DFT results

We ran HSEsol on monoclinic Sb₂(SO₃)₂(SO₄) (space group C2/c, #15) and found that its volume is 14.4 Å³/atom.
We ran r²SCAN+rVV10 on hexagonal NiNb₄S₈ (space group P6₃/mmc, #194) and found that its volume is 17.6 Å³/atom.
When BaAs3 (space group C2/m) is calculated with optB86b-vdW, the volume is 27.2 Å³/atom.
We ran r2SCAN meta-GGA on orthorhombic HfPtGe (space group Pnma, #62) (treated as non-magnetic) and found that its volume is 16.8 Å³/atom.
When C15 PrOs₂ is calculated with DFT (PBEsol), the volume is 18.6 Å³/atom. Measurements on PrOs2 (Fd-3m) find a volume of 18.75 Å³/atom (diffraction).
When orthorhombic MnFeGa (space group Pnma, #62) is calculated with r2SCAN meta-GGA, the volume is 13.2 Å³/atom.
When tetragonal Ti₅AlSb₂ (space group I4/mcm, #140) is calculated with r2SCAN meta-GGA, the volume is 17.8 Å³/atom.
We ran r2SCAN meta-GGA on cubic Nb₆NiRh (space group Pm3̄, #200) and found that its volume is 16.7 Å³/atom.
When ZnBeO2 (space group Pmc21) is calculated with r2SCAN meta-GGA, the volume is 9.1 Å³/atom.
We ran r2SCAN meta-GGA on rhombohedral Hf₆Co₈Be₁₅ (space group R3m, #160) and found that its volume is 11.3 Å³/atom.
We ran DFT (PBEsol) on tetragonal Nb₂Cr₂C₃ (space group P4/mmm, #123) and found that its volume is 10.9 Å³/atom.
We ran DFT (PBEsol) on orthorhombic La₃Co (space group Pnma, #62) and found that its volume is 27.5 Å³/atom.
When CoNbO4 (space group C2/m) is calculated with r2SCAN meta-GGA, the volume is 11.7 Å³/atom. In experiments on it, the volume is 11.76 Å³/atom (diffraction).
When BaGaF5 (space group P212121) is calculated with r2SCAN meta-GGA, the volume is 13.9 Å³/atom. Experimentally, it has a volume of 14.02 Å³/atom (diffraction).
When rhombohedral MgInGaO₄ (space group R3m, #160) is calculated with r2SCAN meta-GGA, the volume is 11.6 Å³/atom.
When hexagonal NiNb₃S₆ (space group P6₃22, #182) is calculated with r2SCAN meta-GGA, the volume is 17.4 Å³/atom. Experiment gives it a volume of 17.12 Å³/atom (diffraction).